Computed values

Within rev-vdW-DF2, a two-dimensional (2D) nanosheet of AlCuPBr (space group #160) (1L nanosheet) is found to have a mean nearest-neighbour distance of 2.351 Å, a vertical distance between the top and bottom atoms of 3.709 Å and an a-axis length of 3.884 Å.
Bi₄S₄Br₃Cl (space group #6) was studied in LAK (remark: doubtful: it includes the strain energy of another functional's geometry), where its ΔH_mix relative to BiSBr (Pnma) and BiSCl (Pnma) equals 1.783 meV/atom.
The neutral point defect Ge_Si in Sn₃SiGe₄ (space group #156) (32-site supercell, all Δμ = 0 relative to the elemental phases) was studied in PBE+D3(BJ) (remark: doubtful: it includes the strain energy of another functional's geometry), where its energy of formation equals -0.17 eV.
wurtzite CdTe(112̄0) surface (t_film = 13.8 Å) was studied in DFT-LDA, where its E_vac − E_VBM equals 5.53 eV. Experimentally, CdTe (phase not stated) has an ionisation energy of 5.78 eV (photothreshold).
RbKBa3Sr3 (space group Pm) was studied in DFT (PBEsol), where its density of states within about 0.4 eV of the Fermi energy equals 1.386 states/eV per atom and its ΔH_mix relative to RbKBa₆ (P6̄m2) and RbKSr₆ (P6̄m2) equals -0.423 meV/atom.
Within PET-OMAD-S (machine-learned potential), NbZrHfN₃ (space group #5) is found to have an average volume per atom of 11.2 Å³/atom.
A two-dimensional (2D) nanosheet of TlLuAsCl (space group #160) (1L nanosheet) was studied in PBEsol+D3(BJ) (remark: doubtful), where its conduction band minimum below the vacuum level equals 3.34 eV.
Within PBE+D3(BJ), a sheet of 2H-PbI2 (space group P-3m1) (1 layer) is found to have an E_vac − E_VBM of 6.33 eV.
A neutral Si vacancy in FeB-type TiSi (space group Pnma) (32-atom cell, Si-rich) was studied in DFT (PBEsol), where its energy of formation equals 3.03 eV.
Within DFT (PBEsol), D03 GaMn₃(110) surface (t_film = 6.0 Å) (remark: not the ground state; doubtful) is found to have a mean nearest-neighbour distance of 2.428 Å, a separation of the film's two opposite outermost atomic planes of 4.949 Å and a shortest interatomic distance d_min of 2.391 Å.
Within PET-MAD-S 1.6 (machine-learned potential), the (110) surface of Ta2VC3 (space group I4/mmm) (4.4 Å film) is found to have a surface formation energy of 1.82 J m-2.
baddeleyite-type HfO₂ was studied in PET-OMAD-S (machine-learned potential), where its average volume per atom equals 11.3 Å³/atom. In the lab, it shows a volume of 11.53 Å³/atom (diffraction).